DFT results

At the SevenNet-l3i5 (machine-learned potential) level, tetragonal Na₂N₃I (No. 127) shows a cell volume per atom of 20 Å³ per atom.

According to r²SCAN+SOC, orthorhombic Ir₃Mg (No. 65) has a theoretical E_g of 0.0 eV.

According to PBEsol+SOC, tetragonal Co₂Ni₂GeSi (No. 99) has a density of states N(E) averaged over approximately E_F ± 0.2 eV of 1.213 states/eV per atom, a maximum local spin moment of 0.478 Bohr magnetons and a maximum absolute m_orb over all atomic sites of 0.058 Bohr magnetons.

According to SevenNet-l3i5 (machine-learned potential), Ba6SiGeO2 (Imm2) (at 2 GPa) (remark: without LO-TO splitting) has a highest phonon wavenumber at q = 0 (without LO–TO splitting) of 246 cm^-1.

At the r²SCAN+D3(BJ) level, tetragonal Zn₄Si (No. 121) shows a theoretical E_g of 0.0 eV.

At the PET-OMat-S (machine-learned potential) level, tetragonal TiV₂Mn₃ (No. 123) shows a ΔH_f of -0.3 eV per atom.

At the r2SCAN level, TiTa2VC3 (R3m) shows a cell volume per atom of 12 Å³ per atom.

According to rSCAN, cubic Mn₂CoGa (No. 216) (biaxial ε_∥ = +1.2%, (001) plane) has a theoretical E_g of 0.0 eV. In the lab, unstrained Mn2CoGa (F-43m) shows a band gap of 0 eV (metallic, no gap).

At the HSE12 level, rhombohedral TaNbC₂ (No. 160) shows a theoretical E_g of 0.0 eV.

According to r2SCAN, rhombohedral FeAsF₆ (No. 148) (remark: not the ground state) has a magnetic moment of 0.6 Bohr magnetons per atom.

At the PBEsol level, hexagonal Ti₄InC₂S (No. 187) (remark: without LO-TO splitting) shows a highest phonon wavenumber at q = 0 (without LO–TO splitting) of 640 cm^-1.

According to PBEsol, trigonal Ti₃Pt₃Sn₂Si (No. 156) has a C13 of 109.0 GPa, a C33 of 259.5 GPa, a C44 of 59.49 GPa, a Poisson's ratio from the Hill-averaged bulk and shear moduli of 0.322, a longitudinal acoustic velocity (polycrystalline average) of 4.961 km/s and a shear sound speed (polycrystalline) of 2.541 km/s.